{"formula": "V3Ni12Al", "sg": "No. 187", "xc": "r2SCAN", "average volume per atom [Å^3/atom]": 10.9}
{"formula": "Ba2NdRuO6", "sg": "No. 225", "xc": "r2SCAN", "average volume per atom [Å^3/atom]": 15.4}
{"formula": "C5H9NS2", "sg": "P-1", "xc": "r2SCAN+rVV10", "average volume per atom [Å^3/atom]": 10.1, "experimental value": "volume = 10.80 Å³/atom (293 K, diffraction)"}
{"formula": "Hf2ZrFe4Si4", "sg": "No. 71", "xc": "r2SCAN", "average volume per atom [Å^3/atom]": 14.6}
{"formula": "CsMgCrF6", "sg": "No. 149", "xc": "r2SCAN+U", "average volume per atom [Å^3/atom]": 17.3}
{"formula": "Sr2RhPdSn4", "sg": "No. 38", "xc": "r2SCAN", "average volume per atom [Å^3/atom]": 25.0}
{"formula": "Zr2AuZn3", "sg": "No. 69", "xc": "r2SCAN", "average volume per atom [Å^3/atom]": 17.4}
{"formula": "C16H6O10V2", "sg": "I4122", "xc": "r2SCAN+rVV10", "average volume per atom [Å^3/atom]": 19.6}
{"formula": "CoZn7", "sg": "No. 225", "xc": "r2SCAN", "average volume per atom [Å^3/atom]": 13.3}
{"formula": "Ba2Bi2CuMgF14", "sg": "No. 15", "xc": "r2SCAN", "average volume per atom [Å^3/atom]": 15.2}
{"formula": "K3In2RhO6", "sg": "C2/m", "xc": "r2SCAN", "average volume per atom [Å^3/atom]": 13.8}
{"formula": "BrF3 (bromine trifluoride)", "sg": "No. 36", "xc": "r2SCAN+rVV10", "average volume per atom [Å^3/atom]": 14.9, "experimental value": "volume = 16.07 Å³/atom (diffraction)"}